Computed values

Q: What does r²SCAN+U give for Cs2MnO4 in Pnma?
A: The net moment is 0.1 μB/atom.

Q: What does r²SCAN+U+rVV10 give for C12H22Cl2CoN2O12 in P-1?
A: The net moment is 0.1 μB/atom.

Task: estimate the r2SCAN result for calcium gallium germanide (Ca5GaGe2) in I4/mcm.
Answer: net moment 0.0 μB/atom

Task: estimate the r2SCAN result for sodium scandium neptunium sulfide (Na2ScNpS4) in P2/m.
Answer: net moment 0.5 μB/atom

Q: What does r²SCAN+U give for europium nickel vanadium oxide (EuNi2V2O8) in R-3?
A: The net moment is 0.5 μB/atom.

Task: estimate the r2SCAN result for SRO in C222_1.
Answer: net moment 0.0 μB/atom
As measured, SrRuO3 (orthorhombic perovskite, Pnma) has a saturation moment per atom of 0.32 μB (single crystal, magnetization).

Q: What does r2SCAN give for chromium niobium selenide (CrNb2Se4) in C2/m?
A: The net moment is 0.0 μB/atom.

Task: estimate the r2SCAN result for the Hf-Co-Cu compound HfCoCu in Cmcm.
Answer: net moment 0.0 μB/atom